Computed values

1. Ta2HfS2Se4 (space group P3m1), at 2 GPa: r²SCAN+D3(BJ) volume per atom 21.7 Å³ per atom
2. CdHfN$_{2}$ (space group I4$_{1}$/amd, No. 141): GGA-PBEsol volume per atom 12.5 Å³ per atom
3. In$_{2}$GaAlP$_{4}$ (space group R3m, No. 160): GFN1-xTB (tight binding) volume per atom 24.0 Å³ per atom
4. SiGe (space group P$\bar{4}$m2, No. 115), under biaxial strain of +1.5% in the (100) plane: GGA-PBEsol volume per atom 21.9 Å³ per atom
5. Y$_{6}$MoO$_{12}$ (space group R$\bar{3}$, No. 148): HSE volume per atom 13.4 Å³ per atom
6. ZnTe (space group R3m): LDA volume per atom 27.3 Å³ per atom; vs experiment: ZnTe (F-43m): volume = 28.08 Å³/atom (diffraction)
7. bcc Sr: GGA-PBEsol volume per atom 50.9 Å³ per atom; vs experiment: Sr (Fm-3m): volume = 56.32 Å³/atom (diffraction)
8. CoPt$_{3}$ (space group Pm$\bar{3}$m, No. 221), +1.5% strain applied along the [110] axis: GGA-PBEsol volume per atom 14.1 Å³ per atom; vs experiment: unstrained CoPt3 (Pm-3m): volume = 14.06 Å³/atom (diffraction)
9. SrCu$_{3}$InO$_{4}$ (space group Ama2, No. 40): SevenNet-l3i5 (machine-learned potential) volume per atom 14.2 Å³ per atom
10. Sr$_{2}$ScTaO$_{6}$ (space group P4/mmm, No. 123): GGA-PBEsol volume per atom 13.2 Å³ per atom
11. Ba$_{4}$Mg$_{4}$AsP$_{3}$O$_{2}$ (space group Amm2, No. 38): GGA-PBEsol volume per atom 22.1 Å³ per atom
12. In3AlGa2P3Sb3 (space group P31m), P31m order with 33% unlike pairs: HSE volume per atom 27.3 Å³ per atom